Q: What does PET-OMat-S (machine-learned potential) give for PtCuGe2 [Pnnm]?
A: The Voigt–Reuss–Hill shear modulus is 33.53 GPa and the Young's modulus (Voigt–Reuss–Hill average) is 92.32 GPa.

Q: What does PBEsol give for Sc2InAlN4 [P4/mmm] (with the lattice vectors of Sc2GaAlN4)?
A: The Voigt–Reuss–Hill shear modulus is 171.6 GPa, the Young's modulus (Voigt–Reuss–Hill average) is 426.7 GPa, the elastic stiffness constant C11 is 533.7 GPa, the elastic stiffness constant C12 is 162.1 GPa and the elastic stiffness constant C13 is 155.8 GPa.

Task: estimate the PBEsol result for TaNbBi2 [Imm2].
Answer: Voigt–Reuss–Hill shear modulus 49.43 GPa, Young's modulus (Voigt–Reuss–Hill average) 131.0 GPa, Hill-averaged Poisson ratio 0.325, vL (polycrystal) 3.852 km s⁻¹, transverse sound velocity vt of the polycrystalline aggregate 1.962 km s⁻¹ and Debye temperature ΘD from the average sound velocity 232.3 K

Task: estimate the PET-OMat-S (machine-learned potential) result for CoNi2Cu2 [R3m].
Answer: Voigt–Reuss–Hill shear modulus 76.64 GPa, Young's modulus (Voigt–Reuss–Hill average) 201.1 GPa, elastic stiffness constant C11 313.8 GPa, elastic stiffness constant C12 126.7 GPa, elastic stiffness constant C13 100.0 GPa and elastic stiffness constant C33 324.2 GPa

Task: estimate the MACE-MPA-0 (machine-learned potential) result for Ti4Nb2CN5 [P-3m1].
Answer: Voigt–Reuss–Hill shear modulus 181.6 GPa, Young's modulus (Voigt–Reuss–Hill average) 449.2 GPa, elastic stiffness constant C11 585.0 GPa, elastic stiffness constant C12 166.0 GPa, elastic stiffness constant C13 145.1 GPa and elastic stiffness constant C33 492.0 GPa

Task: estimate the MACE-MPA-0+D3(BJ) (machine-learned potential) result for InGa2AlS6 [Cm].
Answer: Voigt–Reuss–Hill shear modulus 31.49 GPa, Young's modulus (Voigt–Reuss–Hill average) 82.51 GPa, Hill-averaged Poisson ratio 0.310, vL (polycrystal) 5.406 km s⁻¹, transverse sound velocity vt of the polycrystalline aggregate 2.835 km s⁻¹ and Debye temperature ΘD from the average sound velocity 347.3 K

As measured, MnFeNi (alloy, Fm-3m) has a shear modulus of 76.1 GPa (293 K).
Task: estimate the SevenNet-0 (machine-learned potential) result for MnFeNi [Cm].
Answer: Voigt–Reuss–Hill shear modulus 108.3 GPa, Young's modulus (Voigt–Reuss–Hill average) 289.2 GPa, Hill-averaged Poisson ratio 0.335, vL (polycrystal) 7.038 km s⁻¹, transverse sound velocity vt of the polycrystalline aggregate 3.507 km s⁻¹ and Debye temperature ΘD from the average sound velocity 532.5 K

As measured, AlSb (F-43m) has a shear modulus of 31.1 GPa (zincblende, isotropic polycrystal average), a Young's modulus of 83 GPa (polycrystal, 298 K), a C11 of 89.39 GPa (sphalerite, 300 K, ultrasonic wave propagation), a C12 of 44.27 GPa (single crystal, 300 K), a C44 of 40.76 GPa (zinc blende, 300 K) and a Poisson's ratio of 0.268 (isotropic average of measured elastic constants).
Task: estimate the PET-MAD-S 1.6+D3(BJ) (machine-learned potential) result for zincblende aluminum antimonide.
Answer: Voigt–Reuss–Hill shear modulus 26.25 GPa, Young's modulus (Voigt–Reuss–Hill average) 67.44 GPa, elastic stiffness constant C11 74.95 GPa, elastic stiffness constant C12 40.82 GPa, elastic stiffness constant C44 35.04 GPa and Hill-averaged Poisson ratio 0.285

Q: What does MACE-MPA-0 (machine-learned potential) give for LaBiFe2O6 [P4/mmm]?
A: The Voigt–Reuss–Hill shear modulus is 86.81 GPa, the Young's modulus (Voigt–Reuss–Hill average) is 223.6 GPa, the Hill-averaged Poisson ratio is 0.288, the vL (polycrystal) is 6.233 km s⁻¹, the transverse sound velocity vt of the polycrystalline aggregate is 3.402 km s⁻¹ and the Debye temperature ΘD from the average sound velocity is 489.4 K.

Task: estimate the PET-OMAD-S (machine-learned potential) result for ZrTaWSi6 [P2].
Answer: Voigt–Reuss–Hill shear modulus 117.8 GPa, Young's modulus (Voigt–Reuss–Hill average) 286.9 GPa, Hill-averaged Poisson ratio 0.217, vL (polycrystal) 6.408 km s⁻¹, transverse sound velocity vt of the polycrystalline aggregate 3.852 km s⁻¹ and Debye temperature ΘD from the average sound velocity 520.1 K

Task: estimate the MACE-MPA-0+D3(BJ) (machine-learned potential) result for MgSn5O6 [P4mm].
Answer: Voigt–Reuss–Hill shear modulus 19.23 GPa, Young's modulus (Voigt–Reuss–Hill average) 51.23 GPa, elastic stiffness constant C11 98.26 GPa, elastic stiffness constant C12 82.74 GPa, elastic stiffness constant C13 29.31 GPa and elastic stiffness constant C33 47.49 GPa

Task: estimate the PET-OMat-S (machine-learned potential) result for CdCrS2 [R3m].
Answer: Voigt–Reuss–Hill shear modulus 8.50 GPa, Young's modulus (Voigt–Reuss–Hill average) 24.30 GPa, elastic stiffness constant C11 76.00 GPa, elastic stiffness constant C12 52.20 GPa, elastic stiffness constant C13 45.38 GPa and elastic stiffness constant C33 81.99 GPa